First-principles data

At the r²SCAN+rVV10 level, Mg4CdTe5 [P3m1, No. 156] shows a bulk modulus B of 39 GPa.
At the r²SCAN+rVV10 level, LiCu2TaTe4 [P-42m, No. 111] shows a bulk modulus B of 23 GPa.
At the DFT (r2SCAN) level, VRe4B3 [I4/mcm] shows a bulk modulus B of 368 GPa.
According to DFT (r2SCAN), NbNi [R-3m, No. 166] has a bulk modulus B of 209 GPa.
According to r²SCAN+rVV10, Bi4Si3O12 [I-43d] has a bulk modulus B of 73 GPa.
According to r²SCAN+rVV10, GeNb2Te4 [P2_1/c, No. 14] has a bulk modulus B of 39 GPa.
According to DFT (r2SCAN), orthorhombic SnS [Pnma, No. 62] has a bulk modulus B of 25 GPa. Experimentally, SnS (Pnma) has a bulk modulus of 36.6 GPa (synchrotron powder XRD under pressure).
At the DFT (r2SCAN) level, Li18Cd11Sn9SbHS39 [P1, No. 1] shows a bulk modulus B of 37 GPa.
At the DFT (r2SCAN) level, ScTiNi2Pt4 [I4/mmm, No. 139] shows a bulk modulus B of 222 GPa.
At the DFT (r2SCAN) level, TiTaW3Hg [P4/nmm, No. 129] shows a bulk modulus B of 178 GPa.
According to DFT (r2SCAN), Cu6MnTiSb6F42 [R-3, No. 148] has a bulk modulus B of 11 GPa.
According to DFT (r2SCAN), AcRhAsO [P4/nmm, No. 129] has a bulk modulus B of 95 GPa.
At the r²SCAN+rVV10 level, NaSnP [P3m1] shows a bulk modulus B of 35 GPa.
According to DFT (r2SCAN), Mg2Fe3Ni9P7 [P-6, No. 174] has a bulk modulus B of 155 GPa.
According to r²SCAN+rVV10, CdSb2O6 [Pnma, No. 62] has a bulk modulus B of 164 GPa.
At the DFT (r2SCAN) level, TiBeGe [P6_3/mmc, No. 194] shows a bulk modulus B of 133 GPa.
At the DFT-PBEsol level, Sc2AsSe [R-3m] shows a bulk modulus B of 90 GPa.
According to DFT (r2SCAN), Li11Ti5O16 [P-1, No. 2] has a bulk modulus B of 115 GPa.
At the DFT (r2SCAN) level, Mg15Ti16RuO48 [R3] shows a bulk modulus B of 182 GPa.
According to DFT (r2SCAN), Pt10As3Te17 [Cm, No. 8] has a bulk modulus B of 45 GPa.
At the DFT (r2SCAN) level, TiO2(H) shows a bulk modulus B of 110 GPa. As measured, TiO2 (phase not stated) has a bulk modulus of 208 GPa.
At the DFT (r2SCAN) level, Ti4C3As [P6_3/mmc, No. 194] shows a bulk modulus B of 214 GPa.
According to DFT (r2SCAN), NaPaO3 [R3c, No. 161] has a bulk modulus B of 100 GPa.
According to r²SCAN+rVV10, zincblende InSb [F-43m, No. 216] has a bulk modulus B of 46 GPa. When it is measured, the bulk modulus is 47 GPa (zincblende).